Simulation summary

We ran HSE06+D3(BJ) on NbW3S5Te3 (space group P3m1) (+3% biaxial strain in the (0001) plane, other dimensions held) and found that its D(E) averaged from about 0.4 eV below to about 0.4 eV above EF is 0.192 states/eV per atom. We ran HSE06 on AsMnRu2 (space group P4/mmm) (120° spin spiral) and found that its D(E) averaged from about 0.4 eV below to about 0.4 eV above EF is 0.459 states/eV per atom and its max. atomic spin moment ms is 3.941 μB. When C10H2Cl2O2S2 (space group P21/c) (6 GPa) is calculated with PET-OMat-S+D3(BJ) (machine-learned potential), the volume per atom is 11 Å³/atom. Measurements on C10H2Cl2O2S2 (P21/c) at ambient pressure find a volume of 14.55 Å³/atom (100 K, diffraction). We ran SevenNet-l3i5 (machine-learned potential) on FeGe2MnZr (space group I-4m2) and found that its volume per atom is 15 Å³/atom. We ran MACE-MPA-0 (machine-learned potential) on Ga3Ti2Zn (space group Cmmm) and found that its compression modulus is 113 GPa. We ran PET-OMat-S (machine-learned potential) on Co4Ga2MnV (space group R3m) (R3m-type order, 25% pairs of dissimilar atoms) and found that its E_form is -0.2 eV atom⁻¹. When Ba2Sr2Zn (space group I4/mmm) is calculated with r²SCAN, the computed band gap is 0.0 eV. When MgSn4Te5 (space group I4/m) is calculated with LAK, the directionally averaged hole effective mass (harmonic mean) is 0.129 m_0. When 4H-CSi (P63mc (form 2) before relaxation) is calculated with r²SCAN, the E_form is -0.4 eV atom⁻¹. As measured, it has a formation enthalpy of -0.345 eV/atom (4H). When C32H34N2O2S2 (space group P-1) (3 GPa) is calculated with r2SCAN+rVV10 (remark: doubtful), the directionally averaged hole effective mass (harmonic mean) is 8.117 m_0. When ordered Hf0.25Ti0.75O2 (space group Cm) ((100)-plane biaxial strain: -2%) is calculated with PBEsol, the volume per atom is 12 Å³/atom. When Zr2TaMn3 (space group P4/mmm) (on the lattice of Ti2TaMn3) is calculated with PBEsol (remark: doubtful), the max. atomic spin moment ms is 0.000 μB.